Q: What does r²SCAN give for ordered Ge$_{1.5}$Si$_{3.5}$C (space group Cm, #8)?
A: The calculated energy gap is 0.0 eV.

Task: estimate the LDA result for an atomically thin sheet of Sb2SSeTe (space group R3m) (layer number N = 1).
Answer: calculated energy gap 0.8 eV

Task: estimate the PBE+D3(BJ) result for a two-dimensional structure of ordered In$_{0.5}$Ga$_{0.5}$Se$_{0.5}$Te$_{0.5}$ (space group P3m1, #156) (1 layer thick).
Answer: calculated energy gap 0.4 eV

Task: estimate the HSE06@PBE result for SnO$_{2}$ (space group P3$_{1}$21, #152).
Answer: calculated energy gap 3.4 eV
As measured, SnO2 (rutile, P42/mnm) has a band gap of 3.7 eV.

Task: estimate the HSE06@PBE result for the (010) facet of Be$_{3}$ZnSTeSe$_{2}$ (space group Cm, #8) (11.4 Å slab).
Answer: calculated energy gap 2.5 eV

Task: estimate the GGA-PBEsol result for FeNiSe$_{2}$ (space group P-3m1, #164).
Answer: calculated energy gap 0.0 eV

Q: What does GGA-PBEsol give for the (11-20) facet of ScGaO$_{3}$ (space group R3c, #161) (5.2 Å slab)?
A: The calculated energy gap is 2.9 eV.

Task: estimate the GGA-PBE result for the (010) facet of Ba$_{3}$Zn$_{2}$As$_{4}$ (space group C2/m, #12) (4.5 Å slab).
Answer: calculated energy gap 0.4 eV

Q: What does PBEsol+D3(BJ) give for the (110) surface of Cd2SSe (space group P4/mmm) (13.8 Å film)?
A: The calculated energy gap is 0.0 eV.

Task: estimate the PBE0@PBE result for a sheet of SnSeO4.
Answer: calculated energy gap 5.5 eV

Task: estimate the PBE0@PBE result for GaAl2N3 (space group Cm).
Answer: calculated energy gap 5.1 eV
Experiment gives GaAl2N3 (alloy, P63mc) a band gap of 4.87 eV (film, optical transmittance and reflectance).

Q: What does HSEsol give for the (010) facet of Cs$_{4}$PdNiSb$_{4}$ (space group C2/m, #12) (15.1 Å slab) (remark: doubtful: the cells may differ in a second way, such as a distortion that only some of them made, so their differences needn't come from the stated change)?
A: The calculated energy gap is 1.0 eV.